DFT results

Ir4Ni3Ga in I4/mmm was studied in PBEsol, where its V/N equals 13 Å³/atom. Within r2SCAN, CuMoFe2Pt4 in P4/mmm (-0.75% biaxial strain in the (001) plane) is found to have a V/N of 14 Å³/atom. In experiments on BiFeO3 (R3c), the volume is 12.40 Å³/atom (10 K, diffraction). rhombohedral BiFeO3 was studied in r2SCAN, where its V/N equals 12 Å³/atom. ZnPbTi4N2 in P-6m2 ((0001) biaxial strain, ε = +1.6%) was studied in CHGNet 0.3.0 (machine-learned potential), where its V/N equals 15 Å³/atom. Pd6Pt in C2/m was studied in MACE-MPA-0 (machine-learned potential), where its V/N equals 15 Å³/atom. Within r2SCAN, IrPtAg2Al4 in P4mm (+1.5% uniaxial strain along [100]) is found to have a V/N of 15 Å³/atom. YTi3N4 in P63/mmc was studied in PBEsol, where its V/N equals 10 Å³/atom. In the lab, C30H18 (P21/c) at ambient pressure shows a volume of 9.30 Å³/atom (100 K, diffraction). Within r2SCAN+D3(BJ), C30H18 in P21/c (under 4 GPa pressure) is found to have a V/N of 8 Å³/atom. Within SevenNet-0 (machine-learned potential), CdHg2ZnS4 in P1 is found to have a V/N of 25 Å³/atom. Within PBEsol, MgSnHfO4 in Imma is found to have a V/N of 14 Å³/atom. Sc5Ag4In in P4/mmm (+1.5% biaxial strain in the (001) plane) was studied in vdW-DF3-opt1, where its V/N equals 20 Å³/atom. Ag9Li in Pmmm was studied in optPBE-vdW, where its V/N equals 18 Å³/atom.